Simulation summary

Compound & Space group & System & Functional & Remark & Computed bandgap energy [eV] & measured \\
\hline
ScB2N3 & Cmcm & at 4 gigapascals & LDA & - & 1.40 & - \\
BP & - & sheet & GGA-PBEsol & - & 0.86 & - \\
S (sulphur) & P3_221 & - & LDA & doubtful: it relaxed to a cell whose proportions differ from the given one's by over 8% & 1.25 & S (orthorhombic, Fddd): band gap = 2.6 eV \\
high quartz (silicon dioxide) & - & - & HSE & - & 7.43 & SiO2 (quartz, P3121): band gap = 9.0 eV (approximate) \\
BN (boron nitride) & F-43m & - & optB88-vdW & - & 4.73 & band gap = 6.4 eV (zincblende, 300 K, indirect) \\
ilmenite CdSnO3 & R-3 & - & AM05 & - & 1.25 & band gap = 3.07 eV (ilmenite) \\
trirutile magnesium ditantalate & - & under uniaxial strain of +3.6% in the [001] direction & GGA-PBEsol & - & 2.88 & unstrained MgTa2O6 (P42/mnm): band gap = 4.28 eV (absorption edge in optical transmission) \\
SnSe2O6 & Pa-3 & under uniaxial strain of -1.5% in the [001] direction & HSE06@PBE & - & 4.72 & - \\
ZrSe2 (zirconium(IV) selenide) & - & two-dimensional crystal & GGA-PBEsol & - & 0.33 & - \\
Cs2TlBiF6 & Fm-3m & - & SCAN & - & 2.82 & - \\
Ti2PtNiSi2 & Pmn2_1 & (010) plane strained biaxially by -1.5% & GGA-PBEsol & - & 0.00 & - \\
BaCaZrSnO6 & F-43m & in the BaPbZrSnO6 lattice & GGA-PBE & - & 3.72 & - \\
ordered Ga0.5Al0.5Sb & P-4m2 & - & HSE06@PBE & - & 1.05 & - \\
wurtzite GaN & P63mc & - & GW (G0W0@LDA) & - & 2.93 & band gap = 3.4 eV (wurtzite, optical) \\
Mg3SiO5 & R3m & - & HSE06@PBE & - & 4.12 & - \\
Ag2Ga2SSe3 & P3m1 & - & HSE & - & 0.00 & - \\
WVS2Se2 & P3m1 & (0001) plane strained biaxially by +3% & r2SCAN+rVV10 & - & 0.00 & - \\
P (elemental phosphorus) & - & two-dimensional crystal & PW91 & - & 0.73 & - \\
Ga2Cu & P4/mmm & in the Al2Cu lattice & WC & - & 0.00 & - \\
WSiC2 & Pmn2_1 & (010) plane strained biaxially by +0.75% & r²SCAN & - & 0.00 & - \\
GeSc2Se2Te2 & I-4m2 & (001) plane strained biaxially by +1.6% & vdW-DF-cx & - & 0.19 & - \\
MgZn3O4 & P3m1 & -3.6% biaxial strain in the (0001) plane & HSE06@PBE & - & 2.96 & Mg0.25Zn0.75O (alloy, wurtzite, P63mc): band gap = 3.8 eV (film, 300 K, optical absorption) \\
TiGe3O8 & C2/m & +2% biaxial strain in the (010) plane & GGA-PBE & - & 1.75 & - \\
TaNbV2O10 & Amm2 & (001) plane strained biaxially by +2% & LDA+U & - & 1.68 & - \\